{"compound": "ClPo", "space_group": "C2/m, No. 12", "method": "HSE06+D3(BJ)", "volume [Å³ per atom]": 29.1}
{"compound": "alpha-Ga2O3", "system": "under biaxial strain of +2% in the (10-10) plane", "method": "DFT-r2SCAN", "volume [Å³ per atom]": 10.0, "lab value": "unstrained Ga2O3 (C2/m): volume 10.44 Å³/atom (273 K, diffraction)"}
{"compound": "AuPt4", "space_group": "R-3m, No. 166", "method": "DFT-r2SCAN", "remark": "without LO-TO splitting", "top optical phonon [cm⁻¹]": 178}
{"compound": "CrMo4", "space_group": "I4/m, No. 87", "method": "DFT-r2SCAN", "lowest optical phonon at the zone centre (negative if imaginary) [cm⁻¹]": 166.9}
{"compound": "Pd2Ta3", "space_group": "I4/mmm, No. 139", "method": "DFT-r2SCAN", "energy of formation [eV per atom]": -0.31}
{"compound": "NbPt3", "space_group": "Pm-3m, No. 221", "system": "fixed NbRh3 cell", "method": "DFT-HSE06", "calculated band gap [eV]": 0.00}
{"compound": "BaCu2O4Se2Sr3", "space_group": "I4mm, No. 107", "method": "PBEsol+DMFT", "largest lasting moment of a d shell in the paramagnet [μB]": 0.020, "largest instantaneous moment of a d shell [μB]": 0.354, "mass enhancement of the quasiparticles": 1.002}
{"compound": "In2Rh", "space_group": "I4/mcm, No. 140", "method": "BEEF-vdW", "density of states within about 0.4 eV of the Fermi level [states/eV per atom]": 0.538}
{"compound": "Cr4Pd", "space_group": "Fmmm, No. 69", "method": "PET-OMat-S (machine-learned potential)", "energy of formation [eV per atom]": 0.13}
{"compound": "antifluorite Li2Te", "space_group": "Fm-3m, No. 225", "system": "under biaxial strain of -1% in the (001) plane", "method": "SevenNet-0 (machine-learned potential)", "lowest optical phonon at the zone centre (negative if imaginary) [cm⁻¹]": 213.7}
{"compound": "CdHg2MgSe4", "space_group": "P3m1, No. 156", "method": "DFT-r2SCAN", "lattice constant a [Å]": 4.329, "lattice constant c [Å]": 14.09, "density [g/cm³]": 6.202, "mean distance to the nearest neighbour [Å]": 2.636}
{"compound": "HfZrW4", "space_group": "F-43m", "method": "AM05", "energy of formation [eV per atom]": -0.14}
{"compound": "Ca2CdSe2Te4Zn3", "space_group": "C2, No. 5", "method": "DFT-r2SCAN", "volume [Å³ per atom]": 31.9}
{"compound": "Ti2PdZn", "space_group": "I4/mmm", "method": "DFT (LDA)", "density of states within about 0.2 eV of the Fermi level [states/eV per atom]": 1.100, "mean Fermi velocity [10⁵ m/s]": 3.781}
{"compound": "CaCdO2", "space_group": "R-3m, No. 166", "method": "PET-OMAD-S (machine-learned potential)", "lowest optical phonon at the zone centre (negative if imaginary) [cm⁻¹]": 132.0, "mean lattice thermal conductivity at 300 K [W/(m K)]": 6.947, "lattice thermal conductivity across the c axis at 300 K [W/(m K)]": 7.486, "lattice thermal conductivity along the c axis at 300 K [W/(m K)]": 5.867, "mean lattice thermal conductivity at 300 K with a single isotope of each element [W/(m K)]": 7.053}
{"compound": "Cd3HgTe4", "space_group": "Pmm2, No. 25", "method": "Stillinger-Weber (force field)", "highest zone-centre vibration of the computed cell [cm⁻¹]": 200.3}